fluorite-type nickel disilicide | DFT-PBEsol | formation energy per atom: -0.45 eV per atom; vs measured: formation enthalpy -86.5 kJ/mol (298 K)
LaYCo4P4 (C2/m), +1% biaxial strain in the (001) plane | SevenNet-0 (machine-learned potential) | ΔE vs. the undeformed cell: 1.714 meV/atom | average in-plane normal stress (+ tensile, − compressive): 1.837 GPa
WMoS2Se2 (P-6m2), +1% biaxial strain in the (0001) plane, other dimensions held | GFN1-xTB (tight binding) (remark: doubtful: it relaxed to a cell whose proportions differ from the given one's by over 8%) | ΔE vs. the undeformed cell: 2.173 meV/atom | average in-plane normal stress (+ tensile, − compressive): 1.891 GPa
ScInGa2O6 (P-3m1) | MACE-MPA-0+D3(BJ) (machine-learned potential) (remark: without LO-TO splitting) | ω_max(Γ): 653 1/cm
O3SiSn (P2/c, No. 13) | SevenNet-l3i5 (machine-learned potential) | elastic-constant Debye temperature TD: 420.3 K
copper iron tin selenide (I-42m, No. 121), uniaxially strained by -0.5% along [110] | DFT-PBEsol | atomic volume: 22.3 Å³/atom
NaNbS2 (P63/mmc), -3.6% biaxial strain in the (10-10) plane | PET-MAD-S 1.6 (machine-learned potential) | ΔE vs. the undeformed cell: 24.73 meV/atom | average in-plane normal stress (+ tensile, − compressive): -6.613 GPa
In3Ga5P8 (P3m1) | PET-MAD-S 1.6 (machine-learned potential) (remark: without LO-TO splitting) | ω_max(Γ): 381 1/cm
α-GaAsO4 (P3121) | DFT-PBE (remark: doubtful) | harmonic mean of the directional hole effective masses: 6.475 mₑ
K3NaCr2O8 (P-3m1) | DFT (LDA) | atomic volume: 14.5 Å³/atom; vs measured: volume 15.97 Å³/atom (diffraction)
CdF4Pb (R-3m, No. 166) | HSE06@PBE | calculated direct band gap: 5.355 eV
GeSi2O6 (C2), -2.25% biaxial strain in the (100) plane, other dimensions held | DFT-PBE | ΔE vs. the undeformed cell: 4.955 meV/atom | average in-plane normal stress (+ tensile, − compressive): -2.419 GPa
ordered PdSi0.25Ge0.75 (I4mm, No. 107), uniaxially strained by -2.4% along [100] | MACE-MPA-0 (machine-learned potential) | atomic volume: 15.3 Å³/atom
BiSbSe3 (Cc, No. 9), +2% isotropic strain within the (100) plane | WC | atomic volume: 27.1 Å³/atom
Ca2TiSiO6 (P4/mmm), P4/mmm order with 33% unlike pairs | DFT-PBEsol | atomic volume: 10.3 Å³/atom; vs measured: Ca2TiSiO6 (Fm-3m): volume 10.17 Å³/atom (diffraction)
B2HfNb (Pmn21, No. 31) | DFT-PBE | DOS within ~0.2 eV of EF: 0.341 states/eV per atom
chalcopyrite silver gallium disulfide, P = 4 GPa | BLYP | atomic volume: 22.1 Å³/atom; vs measured: AgGaS2 (I-42d) at ambient pressure: volume 21.15 Å³/atom (diffraction)
HfZr2MoSi4 (Pmmm) | PET-OMAD-S (machine-learned potential) | formation energy per atom: -0.47 eV per atom
β-NaFeO2-type lithium indium disulfide | SevenNet-l3i5 (machine-learned potential) | formation energy per atom: -0.95 eV per atom
aluminum orthotantalate (P-421m, No. 113) | DFT (r2SCAN) (remark: doubtful: it includes the strain energy of another functional's geometry) | formation energy per atom: -3.12 eV per atom
CaMnSe2 (I41/amd, No. 141) | BLYP | net magnetization: 0.00 μ_B/atom
In2O3 (Pbcn), +0.5% biaxial strain in the (001) plane | DFT (LDA) (remark: doubtful) | harmonic mean of the directional hole effective masses: 2.268 mₑ
ClHOTi (Pmm2, No. 25) | DFT-PBE | cell parameter a: 3.040 angstrom | b: 3.084 angstrom | lattice parameter c: 5.545 angstrom | crystallographic density Dx: 3.204 g/cc | avg. NN distance rNN: 1.674 angstrom
C3NiV3 (Cmcm, No. 63) | DFT-PBE | net magnetization: 0.00 μ_B/atom